Simulation summary

Q: What does PBE give for ZrNiSi₂ (Pmn2₁, no. 31) ((100) in-plane biaxial strain of -1.5%)?
A: The mean atomic volume is 14.3 Å^3/atom.

Task: estimate the PBE result for Ta2Co21B6 (Fm-3m).
Answer: mean atomic volume 10.0 Å^3/atom

Q: What does LAK give for zinc-blende ZnTe?
A: The mean atomic volume is 30.2 Å^3/atom.
Experimentally, ZnTe (F-43m) has a volume of 28.22 Å³/atom (diffraction).

Task: estimate the PET-OMat-S (machine-learned potential) result for PbSnSTe (R3m, no. 160) ((112̄0) in-plane biaxial strain of +2.4%).
Answer: mean atomic volume 30.9 Å^3/atom

Task: estimate the SevenNet-0 (machine-learned potential) result for Au₂MnSn (Fm3̄m, no. 225).
Answer: mean atomic volume 19.1 Å^3/atom

Task: estimate the rev-vdW-DF2 result for WTaSTe₃ (P3m1, no. 156) (at a pressure of 2 GPa).
Answer: mean atomic volume 23.0 Å^3/atom

Task: estimate the LDA result for GeSi5N8 (Pm).
Answer: mean atomic volume 10.6 Å^3/atom

Task: estimate the vdW-DF2 result for HfZr₂TiSi₄ (Pm, no. 6) ((001) in-plane biaxial strain of +3%).
Answer: mean atomic volume 18.5 Å^3/atom

Task: estimate the PET-OMAD-S (machine-learned potential) result for ZrNiCu (P6̄2m, no. 189) (ε_[11̄00] = +0.75%, uniaxial).
Answer: mean atomic volume 14.5 Å^3/atom

Q: What does LDA give for GePb₉ (R3m, no. 160)?
A: The mean atomic volume is 38.0 Å^3/atom.

Q: What does PBEsol give for Pt4GeSi (P-6)?
A: The mean atomic volume is 14.8 Å^3/atom.

Q: What does rev-vdW-DF2 give for Fe₂PCl (P4mm, no. 99) (ε_[110] = -2%, uniaxial)?
A: The mean atomic volume is 16.5 Å^3/atom.

Q: What does CHGNet 0.3.0 (machine-learned potential) give for La3FeAl2O9 (P4/mmm) (+3% uniaxial strain along [001])?
A: The mean atomic volume is 11.6 Å^3/atom.

Q: What does PBEsol give for orthorhombic indium(II) sulfide (initial structure: P21/c)?
A: The mean atomic volume is 22.9 Å^3/atom.
In the lab, it shows a volume of 23.29 Å³/atom (diffraction).

Q: What does PBEsol give for Pb₂MgS₂Se (P3m1, no. 156)?
A: The mean atomic volume is 23.9 Å^3/atom.

Task: estimate the PET-MAD-S 1.6 (machine-learned potential) result for HfZr2TiN4 (Pmm2) (-2% biaxial strain in the (001) plane).
Answer: mean atomic volume 11.0 Å^3/atom